B3 AlAs, under uniaxial strain of +2.4% in the [001] direction by PBE => V/N 24 A^3/atom; vs observed: unstrained AlAs (F-43m): volume 22.67 Å³/atom (diffraction)
Ti5SnN6 (C2/m, no. 12) by SevenNet-0 (machine-learned potential) => enthalpy of formation -1.3 eV atom⁻¹
LiOH (P4/nmm, no. 129), under uniaxial strain of +1.5% in the [100] direction, other dimensions fixed by PBE+D3(BJ) (remark: without LO-TO splitting) => highest Γ-point phonon frequency 3778 1/cm; vs observed: unstrained LiOH (P4/nmm): highest zone-centre phonon 3678 cm⁻¹ (powder, infrared absorption)
VSnS4 (P2/m, no. 10) by PBE (remark: not the ground state) => net spin moment 0.0 μ_B/atom
InGa3Al3As7 (Cm, no. 8) by PBEsol => mean bond length between the As site and its 4 nearest neighbours 2.483 Å
GaAl2N3 (P3m1, no. 156), (10-10)-plane biaxial strain: -0.75% by PBE+D3(BJ) (remark: doubtful) => electron effective mass m* 0.25 m_e
MgCoO2 (R-3m), at 4 GPa by r²SCAN => net spin moment 0.8 μ_B/atom
Mg2Zn2Si4P3N5 (P1, no. 1), under uniaxial strain of +2% in the [100] direction by PET-OMat-S (machine-learned potential) => V/N 14 A^3/atom
ilmenite CdSnO3 (R-3) by PBE0@PBE => computed E_g 3.5 eV; vs observed: band gap 3.07 eV (ilmenite)
Zr2Mo2Te3Se5, 2D sheet by PW91 (remark: doubtful) => E_vac − E_F 5.0 eV
cadmoselite (CdSe) by BLYP => V/N 31 A^3/atom; vs observed: volume 28.05 Å³/atom (diffraction)
NaLiNb2O6 (R3, no. 146), (11-20)-plane biaxial strain: +1.5% by PET-OMat-S (machine-learned potential) => V/N 13 A^3/atom
WSeS, 2D sheet by PBE (remark: doubtful) => electron affinity 3.4 eV
Mg2CdHgTe4 (Cm, no. 8) by PBEsol => electron effective mass m* 0.10 m_e
MgCdZnSe3 (P3m1) by r²SCAN => directional harmonic mean hole mass ⟨1/m_h*⟩⁻¹ 0.366 m_e
WO3 (Pm-3m) by WC (remark: without LO-TO splitting) => highest Γ-point phonon frequency 601 1/cm